DFT results

Compound, Space group, System, Functional, Remark, V/N [Å³ per atom], experiment
Cu4MgGa, P-6m2, at 10 GPa, DFT-PBE, -, 12.5, -
CoIr, "R-3m, no. 166", -, MACE-MPA-0 (machine-learned potential), not the ground state, 13.0, -
ReMo2HfS8, "P3m1, no. 156", -1.5% uniaxial strain parallel to [0001], PBE+D3(BJ), -, 17.9, -
W3TaS8, "P-6m2, no. 187", -, PBE+D3(BJ), -, 17.7, -
AlBN2, "P3m1, no. 156", biaxially strained by +3% in the (0001) plane, PET-MAD-S 1.6 (machine-learned potential), -, 8.6, -
B2 CoAl, Pm-3m, -, DFT (LDA), -, 11.0, -
HfZrO4, P-4m2, +0.8% uniaxial strain along [110], DFT-PBEsol, -, 11.0, -
In4S3Se3, "P2/m, no. 10", -, PBE+D3(BJ), -, 23.9, -
CoMn, "R-3m, no. 166", -, MACE-MPA-0 (machine-learned potential), -, 10.7, -
InSc3N4, "R-3m, no. 166", -, DFT-r2SCAN, -, 11.8, -
spinel Ga2CdO4, "Fd-3m, no. 227", biaxially strained by -1% in the (001) plane, GFN1-xTB (tight binding), -, 12.2, -
HInO2, "Pmn2_1, no. 31", at p = 10 GPa, DFT-PBE, -, 9.6, HInO2 (Pmn21) at ambient pressure: volume = 9.80 Å³/atom (diffraction)
BiTe, Fm-3m, -, GFN1-xTB (tight binding), -, 30.6, volume = 33.85 Å³/atom (diffraction)
WN, P63/mmc, -, DFT-PBE, -, 10.2, WN (P-6m2): volume = 10.23 Å³/atom (diffraction)
SnGeGaSb3Te8, "Pm, no. 6", -, DFT-r2SCAN, -, 31.1, -
GaYTe2H2, "Pmm2, no. 25", -, DFT-PBEsol, -, 19.0, -
PtNiGe2, Pmn21, -, DFT-PBE, -, 15.4, -
Sc2H3P3O9, "P6_3/m, no. 176", biaxially strained by +1.5% in the (0001) plane, DFT-PBE, -, 14.9, "unstrained Sc2H3P3O9 (P63/m): volume = 13.52 Å³/atom (293 K, diffraction)"
NiCl2, "C2/m, no. 12", -, DFT (LDA), not the ground state, 18.0, NiCl2 (R-3m): volume = 20.31 Å³/atom (diffraction)
VInP2Br2, "P-6m2, no. 187", biaxially strained by -0.5% in the (0001) plane, PBE+D3(BJ), -, 22.6, -
AgNaBr2, "P3m1, no. 156", -, vdW-DF2, -, 28.0, -
CsVBr3, P63/mmc, +1.5% biaxial strain in the (0001) plane, DFT-PBEsol, -, 31.6, unstrained CsVBr3 (P63/mmc): volume = 31.36 Å³/atom (diffraction)
AlInO3, "Cc, no. 9", +1.5% uniaxial strain parallel to [010], PET-MAD-S 1.6+D3(BJ) (machine-learned potential), -, 14.9, -
NbScAs2Cl2, "P-6m2, no. 187", -, PBE+D3(BJ), -, 19.9, -
Cd8S7Se, "P3m1, no. 156", +4.5% uniaxial strain parallel to [1-100], PBEsol+D3(BJ), -, 25.0, -
GeSi3O8, "C2, no. 5", -, rigid-ion Morse (force field), -, 14.5, -
AlGaP2, "P3m1, no. 156", -, PET-OMat-S (machine-learned potential), -, 20.9, -
AlInN2, "P-6m2, no. 187", at p = 16 GPa, DFT-PBE, -, 11.9, -
Pb3ZnMn2Sr2, "I4mm, no. 107", -, SevenNet-0 (machine-learned potential), -, 29.4, -
Cu3Pd3Si2, "Pmmm, no. 47", -, BLYP, -, 14.2, -
willemite-II Si3N4, -, -, PET-OMat-S+D3(BJ) (machine-learned potential), -, 9.6, "Si3N4 (P63/m): volume = 10.40 Å³/atom (295 K, diffraction)"
TiN, -, -, DFT-PBE, -, 9.6, volume = 9.49 Å³/atom (diffraction)